Calculated properties

r²SCAN run on Ag3AlO4(310) slab (P-43n) (remark: perhaps lowered by a distortion) finished: surface energy per unit area = 0.8 J/m2
r2SCAN+rVV10 run on CuAl2SbTe2 (I-4m2) finished: atomic volume = 28 Å³/atom
RPBE run on Ta6Ga2Ge9As (C2), (001) surface finished: RPBE ΔE_ads(*H) = -0.12 eV, RPBE adsorption energy of H relative to that of N = 0.49 eV
r²SCAN run on CsAsF6 (R-3m) finished: shear modulus G = 5 GPa, Young's modulus E = 14 GPa
r²SCAN run on Heusler ScNi2Al(110) slab, treated as non-magnetic finished: vacuum work function = 4.0 eV
r²SCAN run on RbLuZr2O6 (R-3) finished: E_f = -3.4 eV atom⁻¹
r²SCAN run on LiBeSb (P63mc) finished: shear modulus G = 51 GPa, Young's modulus E = 118 GPa
r²SCAN run on Zr3Si2C2(0001) slab (P63/mmc) finished: surface energy per unit area = 1.6 J/m2
r2SCAN+rVV10 run on BaLu2S4 (Pnma) finished: atomic volume = 24 Å³/atom [measured: volume = 24.44 Å³/atom (293 K, diffraction)]
r2SCAN with the RPA's correction run on ordered Na0.875Li0.125 (Fm-3m), neutral Li-site vacancy finished: RPA-corrected vacancy formation energy of the most electronegative element = 0.41 eV
r2SCAN+rVV10 run on Ge2NbOF7 (Pc) finished: E_f = -2.6 eV atom⁻¹
r2SCAN+rVV10 run on Ga3Si4S3 (P-3m1) finished: atomic volume = 21 Å³/atom
r2SCAN+U+rVV10 run on cupric oxide (CuO) (P-1), (012) surface plane (remark: may be polar) finished: surface energy per unit area = 1.5 J/m2
r2SCAN+rVV10 run on Mg2Al2Se5 (C2) finished: atomic volume = 25 Å³/atom
r2SCAN+rVV10 run on KAg3Ge4Si3S12 (P-43n), neutral Ge vacancy, Ge-rich finished: formation energy E_f = 2.5 eV
r²SCAN run on Mo3N2(20-23) slab (P63/mmc) finished: surface energy per unit area = 2.8 J/m2